crystal	space group	theory	result	experimental value
calcite-type scandium borate	-	first-order quasi-harmonic phonons in HSE06 (with r2SCAN's k-mesh correction)	HSE06 volume at room temperature including vibrational effects 10.11 Å3/atom; fraction of the positive expansion contribution compensated by NTE modes (mode Grüneisen parameter γi < 0) at room temperature, calculated with HSE06 3 %	volume = 9.93 Å³/atom (diffraction)
praseodymium orthotantalate (PrTaO₄)	C2/c, no. 15	first-order quasi-harmonic phonons in HSE06 (with r2SCAN's k-mesh correction)	HSE06 volume at room temperature including vibrational effects 13.66 Å3/atom; fraction of the positive expansion contribution compensated by NTE modes (mode Grüneisen parameter γi < 0) at room temperature, calculated with HSE06 0.00 %	-
alpha-PbO2-type GeO2	Pbcn	first-order quasi-harmonic phonons in HSE06 (with r2SCAN's k-mesh correction)	HSE06 volume at room temperature including vibrational effects 9.18 Å3/atom; fraction of the positive expansion contribution compensated by NTE modes (mode Grüneisen parameter γi < 0) at room temperature, calculated with HSE06 0.00 %; lattice thermal expansion coefficient (1/a)(da/dT) at room temperature using HSE06 5.7 ×10⁻⁶ K⁻¹; axial TEC (1/b)(db/dT) at room temperature from HSE06 6.3 ×10⁻⁶ K⁻¹; thermal expansion coefficient along the c axis at room temperature (HSE06) 2.9 ×10⁻⁶ K⁻¹; HSE06 minimum directional coefficient of thermal expansion α_min at room temperature 2.9 ×10⁻⁶ K⁻¹	GeO2 (P42/mnm): volume = 9.20 Å³/atom (diffraction); GeO2 (phase not stated): linear thermal expansion coefficient = 6 10⁻⁶/K (in the basal plane, 300 K), linear thermal expansion coefficient = 2 10⁻⁶/K (along c, 300 K)
BaY₄Ge₃Si₂O₁₇	P1̄, no. 2	first-order quasi-harmonic phonons in HSE06 (with r2SCAN's k-mesh correction)	HSE06 volume at room temperature including vibrational effects 14.07 Å3/atom; fraction of the positive expansion contribution compensated by NTE modes (mode Grüneisen parameter γi < 0) at room temperature, calculated with HSE06 11 %	-